Computed values

We ran DFT-r2SCAN on the (101) surface of BaCu2P4 (Fddd, no. 70) and found that its work function is 4.0 eV.
When Ni2PdTe2 (P21/m) is calculated with DFT-r2SCAN, the net moment is 0.0 μB per atom.
When the (101) surface of BiNbO4 (Pnna) is calculated with DFT-r2SCAN, the surface energy is 0.7 J/m².
We ran r2SCAN+rVV10 on BaGe(BO3)2 (R-3, no. 148) and found that its energy of formation is -2.6 eV per atom.
When Mg2CdZn2Se5 (Imm2) is calculated with DFT-HSE06, the computed band gap is 2.5 eV.
When La6Nb5SiO24 (P-1, no. 2) is calculated with DFT-r2SCAN (remark: the magnetic order is undecided), the largest atomic moment is 0.39 μB, the magnetisation is 0.02 T and the lead of parallel spins over the best other order is 0.0 meV per magnetic atom.
When FePt2 (I4/mmm, no. 139) is calculated with DFT-r2SCAN, the largest atomic moment is 3.34 μB, the magnetisation is 1.05 T, the size of the spin polarisation at Fermi level is 41 % and the lead of parallel spins over the best other order is 14 meV per magnetic atom.
We ran DFT-HSE06 on CaLaSiO3N (Pnma, no. 62) and found that its computed least direct gap is 3.72 eV, its computed band gap with spin-orbit coupling is 3.72 eV, its density is 4.25 g/cm³ and its energy above competing phases is 71 meV/atom.
We ran GW (G0W0@r2SCAN) on MgPdO3 (R-3, no. 148) and found that its computed band gap is 3.2 eV.
We ran DFT-r2SCAN on neutral V_N in CrZr31O15N33 (P1, no. 1) and found that its change of the net moment by a vacancy is 3 μB.
When the (010) surface of AsPSe3 (P21/c, no. 14) is calculated with r2SCAN+rVV10, the surface energy is 0.2 J/m².
We ran r2SCAN+rVV10 on neutral V_Se in LiLaMo6Se6S2 (P1, no. 1) and found that its change of the net moment by a vacancy is 0.00 μB.
When spinel zinc iron oxide is calculated with DFT-HSE06, the volume is 11 Å³ per atom. As measured, it has a volume of 10.74 Å³/atom (diffraction).
We ran r2SCAN+rVV10 on Pd3CuAs8 (R-3, no. 148) and found that its bulk modulus is 119 GPa.
When CuMg20MnO24 (P2/m, no. 10) is calculated with r2SCAN+U, the net moment is 0.0 μB per atom.
When WRe2N (P-6m2, no. 187) is calculated with DFT-r2SCAN, the volume is 13 Å³ per atom.
We ran r2SCANh on Zn4Be3H4Te5 (P1, no. 1) and found that its computed least direct gap is 2.82 eV, its density is 4.75 g/cm³ and its energy above competing phases is 21 meV/atom.
When CoVO4 (C2/m, no. 12) is calculated with r2SCAN+U, the energy of a vacancy of O in a face is 0.44 eV.
When the (211) surface of zirconium diarsenide (ZrAs2) (I4/mcm, no. 140) is calculated with DFT-r2SCAN, the work function is 4.7 eV.
We ran DFT-r2SCAN on Li2B6O9F2 (Cc) and found that its depth of the self-trapped hole's level is 3.22 eV and its hole self-trapping energy is 1.26 eV.
We ran DFT-HSE06 on Lu3As5O12 (P1, no. 1) and found that its energy of formation is -2.2 eV per atom.
We ran r2SCAN, from the Fermi surface on CrFe3Co4 (R-3m, no. 166) and found that its mean plasma frequency is 1.70 eV.
When Mg8Al16O31 (R3m, no. 160) is calculated with DFT-HSE06, the computed band gap is 4.3 eV.
When the (10-11) surface of Ir8As8Te3Se5 (R3) is calculated with r2SCAN+rVV10 (remark: may be polar), the surface energy is 1.8 J/m².
We ran DFT-r2SCAN on TaW3Ir4 (Pmm2) and found that its energy of formation is -0.4 eV per atom.
We ran DFT-r2SCAN on LiAl7O2N6 (P-3m1) and found that its energy of formation is -1.9 eV per atom.
When CsBiMoO5 (P2/c, no. 13) is calculated with DFT-r2SCAN, the net moment is 0.0 μB per atom.
When Zn7AlGe7SbAs16 (P-4, no. 81) (no spin) is calculated with DFT-HSE06, the volume is 23 Å³ per atom.
When the (201) surface of TiW2Au (P42/mmc) is calculated with DFT-r2SCAN, the work function is 4.4 eV.
When Ta4Mo2Ni16Ge7 (I4/mmm, no. 139) is calculated with DFT-r2SCAN, the volume is 13 Å³ per atom.
When NaHf3TaC3Se2 (R3m, no. 160) is calculated with DFT-r2SCAN, the volume is 15 Å³ per atom.
We ran DFT-r2SCAN on the (0001) surface of iridium(IV) selenide (IrSe2) (P-3m1, no. 164) and found that its surface energy is 0.2 J/m².